Rb2N2O3Se2S (Pm); PBEsol (remark: doubtful); mean electron mass: 1.22 electron masses
LiIn3 (P63/mmc); r2SCAN (remark: doubtful); density of states within about 0.2 eV of the Fermi level: 0.338 states/eV per atom
RbAu4Al6 (P-6m2); PET-OMat-S (machine-learned potential); shear modulus (Hill average): 33.58 GPa; Young's modulus (Hill average): 88.47 GPa; elastic constant C11: 119.9 GPa; elastic constant C12: 56.24 GPa; elastic constant C13: 65.07 GPa; elastic constant C33: 113.8 GPa
SiO2 (P213), +2.4% uniaxial strain along [110]; revPBE; calculated smallest direct gap: 5.816 eV [observed: unstrained SiO2 (P42/mnm): optical gap 8.75 eV (single crystal, 290 K, optical absorption threshold)]